Measurements on TiN (Fm-3m) at ambient pressure find a volume of 9.49 Å³/atom (diffraction). When TiN (titanium nitride) (external pressure of 3 GPa) is calculated with LDA, the mean atomic volume is 9 Å^3/atom.
When SnCd3Se2Te2 in No. 99 (biaxial ε∥ = +2%, (001) plane) is calculated with r2SCAN+rVV10, the calculated bandgap energy is 0.0 eV.
When calcite-type scandium borate (biaxial ε∥ = +2%, (11-20) plane) is calculated with GGA-PBE, the calculated minimum direct energy gap is 3.999 eV.
We ran GGA-PBE on Cd5Se2Te3 in No. 160 (+1.12% [1-100]/[11-20] shear strain) and found that its strain energy is 0.203 meV per atom and its shearing stress is 0.177 GPa.